Calculated properties

PbSn4O9 [C2]
functional: vdW-DF3-opt2
theoretical minimum vertical band gap: 2.633 eV

CGe3Si3Zr [Pmm2]
functional: HSE06
heat of formation: 0.08 eV/atom

GaGeKS3Se [P1]
functional: GGA-PBEsol
softest optical mode frequency at q = 0 (negative if unstable): 50.32 cm-1

BBiSi2 [I-42d]
functional: r²SCAN
remark: without LO-TO splitting
maximum zone-center phonon frequency (no LO-TO splitting): 671 cm-1

La2NiCu3 [Pmm2]
functional: HSE06
heat of formation: -0.23 eV/atom

NiSi2Zr [P4/nmm], in the TiNiSi2 lattice
functional: GGA-PBEsol
DOS within ~0.2 eV of E_F: 0.565 states/eV per atom

O6TiZr5 [P-6]
functional: GGA-PBEsol
polycrystalline longitudinal sound velocity: 7.445 km/s
polycrystalline transverse sound velocity: 4.242 km/s
Debye temperature derived from elastic moduli: 610.5 K

MoTaSe4 [P-6m2], on the lattice of MoVSe4
functional: PBEsol+SOC
DOS within ~0.2 eV of E_F: 0.398 states/eV per atom

HfWCu4 [F-43m]
functional: r²SCAN
DOS within ~0.2 eV of E_F: 0.815 states/eV per atom
spin polarization near the Fermi level: -1.50 %
maximum site-projected spin moment: 1.301 Bohr magnetons

Br3In2Na [Immm]
functional: BLYP
hole effective mass (harmonic mean over directions): 0.664 m0
modulus of rigidity (Hill average): 5.06 GPa
VRH Young's modulus: 13.52 GPa
Hill-averaged Poisson ratio: 0.335
polycrystalline longitudinal sound velocity: 2.359 km/s

α-Cr2Ti, +3% (001) biaxial strain
functional: GGA-PBEsol
atomic volume: 13.3 Å³/atom
observed: unstrained Cr2Ti (P63/mmc): volume = 14.05 Å³/atom (diffraction)

InGaPAs [P2221]
functional: PET-OMAD-S (machine-learned potential)
remark: without LO-TO splitting
maximum zone-center phonon frequency (no LO-TO splitting): 317 cm-1

Cd4SSe2Te [P3m1]
functional: LDA
atomic volume: 27.5 Å³/atom

Au4CuIn [P3m1]
functional: GGA-PBEsol
density: 15.78 g/cm^3
lattice parameter a: 2.946 Å

GeHf2 [I4/mcm]
functional: r2SCAN+SOC
DOS within ~0.2 eV of E_F: 0.326 states/eV per atom

Ga2LuN3 [Imm2], in the LuAl2N3 lattice
functional: AM05
theoretical minimum vertical band gap: 2.124 eV

CaGeRu2Si [I4mm]
functional: HISS
theoretical VBM–CBM gap: 0.00 eV

Sn [C2/m]
functional: GGA-PBEsol
atomic volume: 36.3 Å³/atom
observed: Sn (I41/amd): volume = 27.06 Å³/atom (298 K, diffraction)

SrPbHgO2ICl [Cm]
functional: GGA-PBEsol
conduction-band effective mass: 1.07 m0

VCuGa2 [P4/mmm]
functional: HSE06
incompressibility: 145 GPa

CuLaSb [P-6m2], in the LaPtSb lattice
functional: GGA-PBEsol
ρλ perpendicular to the c-axis: 18.30 10⁻¹⁶ Ω m²
out-of-plane (c-axis) ρλ product: 13.72 10⁻¹⁶ Ω m²

H4KRb3 [Cmmm]
functional: OFR2
atomic volume: 24.9 Å³/atom

BeO [P63/m], at 6 GPa
functional: r²SCAN
atomic volume: 7.9 Å³/atom
observed: BeO (P63mc) at ambient pressure: volume = 6.90 Å³/atom (diffraction)

NbPd [Pmma]
functional: HSE06
softest optical mode frequency at q = 0 (negative if unstable): 41.51 cm-1